First-principles data

r2SCANh predicts that monoclinic magnesium cadmium zinc oxide (Mg3CdZn4O8) (space group Pm) (-2% uniaxial strain along [001]) has a calculated VBM–CBM gap of 2.24 eV. optB88-vdW predicts that tetragonal tungsten triselenide (space group P4/ncc) (-1% biaxial strain in the (001) plane) has a m_h* (harmonic average over directions) of 3.041 mₑ, a strain energy per atom of 2.487 meV atom⁻¹ and a mean in-plane stress σ_∥ (positive = tensile) of -1.347 GPa. Tersoff (force field) predicts that orthorhombic silicon(IV) oxide (space group Ima2) (-3.6% biaxial strain in the (001) plane) has a mean atomic volume of 18.0 Å³/atom. Measurements on unstrained SiO2 (P3221) find a volume of 12.57 Å³/atom (diffraction). MACE-MPA-0 (machine-learned potential) gives Ga2Al2SiO8 (space group C2/m) a formation energy per atom of -2.61 eV atom⁻¹.